Calculated properties

At the PET-OMat-S (machine-learned potential) level, Co9MoTa2 in R-3m shows a formation energy of -0.18 eV per atom.

At the SevenNet-l3i5 (machine-learned potential) level, InGaAl2N4 in Cm (+1.2% uniaxial strain along [010]) shows an energy difference ΔE with respect to the unstrained lattice of 1.255 meV atom⁻¹ and a longitudinal stress in uniaxial tension (+) or compression (−) of 2.749 GPa.

According to MACE-MPA-0 (machine-learned potential), AlGa2O6Sc in R3 (under biaxial strain of -2.25% in the (0001) plane) has an energy difference ΔE with respect to the unstrained lattice of 14.20 meV atom⁻¹ and a ⟨σ_∥⟩ (tension positive) of -10.26 GPa.

According to LDA, SrPbZr2O6 in Pmm2 has a mean atomic volume of 14.0 Å3/atom.

At the PBE level, TiVO4 in Cmmm (+3% uniaxial strain along [001]) shows a magnetization M of 0.17 Bohr magnetons per atom.

According to SevenNet-0 (machine-learned potential), Mo2N3W in C2/m (+2.4% uniaxial deformation along [001]) has an energy difference ΔE with respect to the unstrained lattice of 12.86 meV atom⁻¹ and a longitudinal stress in uniaxial tension (+) or compression (−) of 16.80 GPa.

At the PBEsol level, Bi2LuAlO6 in P4/mmm shows a formation energy of -1.93 eV per atom.

As measured, Re (P63/mmc) has a density of 21.232 g/cm³ and a = 2.76, c = 4.458 Å (hexagonal). According to PBE, hcp Re in P63/mmc has a ρ of 20.71 g/cm³, an average nearest-neighbour interatomic distance of 2.754 angstrom, a unit cell dimension a of 2.774 angstrom, a length of lattice vector c of 4.481 angstrom and an average Re-site bond length (12 nearest neighbors) of 2.764 angstrom.

Measurements on Al3GaO6 (alloy, R-3c) find a band gap of 7.88 eV (film, XPS energy-loss onset). At the HSE06@PBE level, Al3GaO6 in Cm (+0.8% uniaxial deformation along [001]) shows a computed minimum vertical band gap of 5.947 eV.

According to PBEsol, Na2CoGeO4 in Pmn21 (spins ferromagnetic) has a unit cell dimension a of 6.383 angstrom, a unit-cell edge length b of 6.226 angstrom, a length of lattice vector c of 5.372 angstrom, a ρ of 3.757 g/cm³ and an average nearest-neighbour interatomic distance of 1.921 angstrom.

When unstrained FeCoMnNi (fcc, Fm-3m) is measured, the saturation moment per atom is 0.19 μB (as-cast, not at 0 K). At the PBE level, FeCoMnNi in Pmmm (on the lattice of FeCoPdNi) shows a magnetization M of 1.67 Bohr magnetons per atom.

According to PBE0@PBE, HfSnTe4 in I-4 (+2.4% biaxial strain in the (001) plane) has a computed minimum vertical band gap of 1.945 eV.